Computed values

MACE-MPA-0 (machine-learned potential) run on Li₂RhGa in F4̄3m, #216 finished: volume = 13.6 Å³/atom; vs lab value: volume 13.72 Å³/atom (diffraction)
PBEsol run on PtCo₂NiSi₄ in Pm, #6 finished: mean distance from the Co site to its 10 nearest neighbours = 2.507 Å
MACE-MPA-0 (machine-learned potential) run on LaYO3 in P3m1 finished: volume = 15.3 Å³/atom
r2SCAN+rVV10 run on Ru2Cl3Br3 in Amm2, +3% uniaxial strain along [100], other dimensions held finished: density of states within about 0.2 eV of the Fermi level = 0.776 states/eV per atom
GFN1-xTB (tight binding) run on Nb₂S₃Se in P3m1, #156 finished: volume = 16.5 Å³/atom
PBEsol run on SrTiN2 in P4/nmm, at 20 GPa finished: theoretical smallest direct gap = 0.507 eV; vs lab value: SrTiN2 (P4/nmm) at ambient pressure: band gap 1.63 eV (polycrystal, optical absorption edge)
PBE run on In4AlP4As in Cm finished: mean electron mass = 0.06 m_e
MACE-MPA-0+D3(BJ) (machine-learned potential) run on InScO₃ in P3m1, #156 finished: volume = 13.5 Å³/atom